Benchmark for Rb2Cr4O13 (P21/c)

### Volume
| source | value | notes |
|---|---|---|
| r2SCAN meta-GGA | 16.94 Å³/atom | calculated |
| measured | 16.96 Å³/atom | diffraction |